First-principles data

Within PBEsol, Magnéli phase V5O9 [P-1] (+2.4% biaxial strain in the (001) plane) is found to have a unit-cell edge length a of 5.569 angstrom, a cell parameter along the b axis of 7.143 angstrom, a lattice parameter c of 8.184 angstrom, a theoretical density of 4.693 g/cm³, a mean distance to the closest neighbouring atom of 1.883 angstrom and a minimum first-shell distance around V of 1.809 angstrom. Measurements on V5O9 (P-1) find a = 5.467, b = 7.007 Å (X-ray diffraction, on the paper's own axes).
Within PBEsol, β-Mg2P2O7 [C2/m] (-0.8% biaxial strain in the (001) plane) is found to have a unit-cell edge length a of 6.396 angstrom, a cell parameter along the b axis of 8.236 angstrom, a lattice parameter c of 4.536 angstrom, a theoretical density of 3.176 g/cm³, a mean distance to the closest neighbouring atom of 1.627 angstrom and a minimum first-shell distance around P of 1.529 angstrom. Experiment gives unstrained Mg2P2O7 (monoclinic, P21/c) a density of 3.058 g/cm³.
Within PBEsol, Ge2Nb3Ta3 [R32] (+0.75% [0001] uniaxial strain) is found to have a unit-cell edge length a of 7.207 angstrom, a lattice parameter c of 8.918 angstrom, a theoretical density of 12.01 g/cm³, a mean distance to the closest neighbouring atom of 2.631 angstrom, a minimum first-shell distance around Nb of 2.557 angstrom and a longest Nb–neighbour distance in the first coordination sphere of 3.149 angstrom.
Within r²SCAN, MoN6Nb2Ta2V [P-6] (+1% [0001] uniaxial strain) is found to have a unit-cell edge length a of 5.145 angstrom, a lattice parameter c of 5.787 angstrom, a theoretical density of 9.745 g/cm³, a mean distance to the closest neighbouring atom of 2.059 angstrom, a minimum first-shell distance around Nb of 2.154 angstrom and a longest Nb–neighbour distance in the first coordination sphere of 2.173 angstrom.
In2Al2N3P [Pmm2] (-1.5% uniaxial strain along [100]) was studied in LDA, where its unit-cell edge length a equals 3.339 angstrom, its cell parameter along the b axis equals 3.504 angstrom, its lattice parameter c equals 9.891 angstrom, its theoretical density equals 5.117 g/cm³, its mean distance to the closest neighbouring atom equals 2.026 angstrom and its minimum first-shell distance around N equals 1.911 angstrom.
Mo4S3Se2Te3 [Pm] was studied in PBE+D3(BJ), where its unit-cell edge length a equals 5.684 angstrom, its cell parameter along the b axis equals 3.309 angstrom, its lattice parameter c equals 13.07 angstrom, its theoretical density equals 6.902 g/cm³, its mean distance to the closest neighbouring atom equals 2.494 angstrom and its angle between the a and c axes of the conventional cell equals 92.47 deg.
Within PBE+U, glaucochroite (CaMnO4Si) is found to have a unit-cell edge length a of 11.30 angstrom, a cell parameter along the b axis of 6.555 angstrom and a lattice parameter c of 4.984 angstrom. When it is measured, b = 6.51 Å (Weissenberg X-ray diffraction, on the paper's own axes).
BaSrTi2O6 [Pmm2] (-0.5% biaxial strain in the (100) plane) was studied in PBEsol (remark: doubtful: the cells may differ in a second way, such as a distortion that only some of them made, so their differences needn't come from the stated change), where its unit-cell edge length a equals 3.969 angstrom, its theoretical density equals 5.628 g/cm³, its mean distance to the closest neighbouring atom equals 2.064 angstrom, its minimum first-shell distance around O equals 1.879 angstrom, its longest O–neighbour distance in the first coordination sphere equals 2.094 angstrom and its out-of-plane strain ε_⊥ for the (100) orientation equals 0.925 %.
LiNaNb2O6 [R3] (+0.5% biaxial strain parallel to (0001)) was studied in PBE, where its unit-cell edge length a equals 5.420 angstrom, its lattice parameter c equals 13.97 angstrom, its theoretical density equals 4.369 g/cm³, its mean distance to the closest neighbouring atom equals 1.961 angstrom, its minimum first-shell distance around Li equals 2.178 angstrom and its longest Li–neighbour distance in the first coordination sphere equals 2.307 angstrom.
Within PBEsol, Al4AuLi [Cccm] is found to have a unit-cell edge length a of 4.948 angstrom, a cell parameter along the b axis of 8.898 angstrom, a lattice parameter c of 8.753 angstrom, a theoretical density of 5.375 g/cm³ and a mean distance to the closest neighbouring atom of 2.599 angstrom.
HoMo2Ni10 [Immm] was studied in PBE, where its unit-cell edge length a equals 4.658 angstrom, its cell parameter along the b axis equals 8.348 angstrom and its lattice parameter c equals 8.456 angstrom.
Within PBE, YReMn11 [Imm2] is found to have a unit-cell edge length a of 4.617 angstrom, a cell parameter along the b axis of 8.408 angstrom and a lattice parameter c of 8.518 angstrom.
Within PBEsol, LaScIn6 [P4/mmm] is found to have a unit-cell edge length a of 4.600 angstrom, a lattice parameter c of 9.113 angstrom, a theoretical density of 7.517 g/cm³, a mean distance to the closest neighbouring atom of 3.176 angstrom, a minimum first-shell distance around In of 3.151 angstrom and a longest In–neighbour distance in the first coordination sphere of 3.326 angstrom.
Within PBEsol, Cu2O4SnZn [P-3m1] (-0.8% biaxial strain parallel to (0001)) is found to have a unit-cell edge length a of 3.221 angstrom, a lattice parameter c of 11.51 angstrom, a theoretical density of 6.025 g/cm³, a mean distance to the closest neighbouring atom of 1.886 angstrom, a minimum first-shell distance around O of 1.763 angstrom and a longest O–neighbour distance in the first coordination sphere of 1.877 angstrom.
Within PBE, Nb3O8Ti [Cmmm] (-1.5% [010] uniaxial strain) is found to have a unit-cell edge length a of 6.808 angstrom, a cell parameter along the b axis of 6.805 angstrom, a lattice parameter c of 5.996 angstrom, a theoretical density of 5.436 g/cm³, a mean distance to the closest neighbouring atom of 2.003 angstrom and a minimum first-shell distance around Ti of 1.939 angstrom.
Al2CoCu2 [R3m] (-1% biaxial strain parallel to (0001)) was studied in PBE, where its unit-cell edge length a equals 2.687 angstrom, its lattice parameter c equals 31.14 angstrom, its theoretical density equals 6.140 g/cm³, its mean distance to the closest neighbouring atom equals 2.512 angstrom, its minimum first-shell distance around Co equals 2.439 angstrom and its longest Co–neighbour distance in the first coordination sphere equals 2.687 angstrom.